Within MACE-MPA-0 (machine-learned potential), BaPbZr2O6 in Amm2 is found to have a V/N of 15.3 Å³ per atom. Within r2SCAN+D3(BJ), β-CuCl (+0.8% uniaxial strain along [1-100]) is found to have a computed bandgap energy of 1.05 eV. Experimentally, unstrained CuCl (F-43m) has a band gap of 3.35 eV (298 K, direct). ordered W0.25Mo0.75S2 in P-6m2 was studied in r2SCAN+rVV10, where its ΔEf equals -1.05 eV per atom. NbP in P-6m2 was studied in PBEsol, where its K0 equals 200 GPa. In experiments on NbP (I41md), the bulk modulus is 207 GPa (synchrotron XRD in a diamond anvil cell). Within PBEsol, SnGeSi in Imm2 is found to have a V/N of 25.4 Å³ per atom. Within PBE+D3(BJ), InGa3Se4 in P3m1 (-0.5% biaxial strain in the (0001) plane) is found to have a unit-cell parameter a of 3.814 Å, a cell parameter along the c axis of 16.11 Å, a mass per unit volume of 5.236 g/cm3, a mean NN distance of 2.510 Å, a shortest center-to-vertex distance in the Ga coordination polyhedron of 2.445 Å and a maximum distance from Ga to its first-shell neighbors of 2.618 Å. InGaAlN3 in P3m1 was studied in HSE06@PBE, where its computed bandgap energy equals 1.94 eV. Within LDA, Mg5ZnO6 in Cmmm is found to have a V/N of 9.3 Å³ per atom. FeCoB2 in Pmc21 (-1.2% biaxial strain in the (001) plane) was studied in PET-OMat-S (machine-learned potential), where its V/N equals 7.7 Å³ per atom. Within LDA, NaGaBr4 in Cmcm is found to have a V/N of 30.6 Å³ per atom. Nb2S5 in I4/mmm was studied in LDA, where its density of electronic states g(E) within roughly 0.2 eV on either side of the Fermi level equals 0.450 states/eV per atom. Within PBEsol, LiRhNiBi in F-43m is found to have a density of electronic states g(E) within roughly 0.2 eV on either side of the Fermi level of 0.807 states/eV per atom and a Fermi velocity averaged over the Fermi surface of 3.797 10⁵ m/s. Within PBE+D3(BJ), InBNBi in Cm is found to have a density of electronic states g(E) within roughly 0.2 eV on either side of the Fermi level of 0.337 states/eV per atom and a Fermi velocity averaged over the Fermi surface of 6.798 10⁵ m/s. Within PBEsol, La2CoSnO6 in Fm-3m (remark: doubtful: it includes the strain energy of another functional's geometry) is found to have a ΔEf of -2.25 eV per atom. ordered Hg0.5Mg0.5S in P63mc was studied in PET-OMAD-S (machine-learned potential) (remark: without LO-TO splitting), where its ω_max(Γ) equals 371 cm-1. Within PBEsol, beta-quartz GeO2 (remark: doubtful) is found to have a mean NN distance of 1.736 Å, a cell parameter along the c axis of 5.897 Å and an average Ge-site bond length (4 nearest neighbors) of 1.736 Å.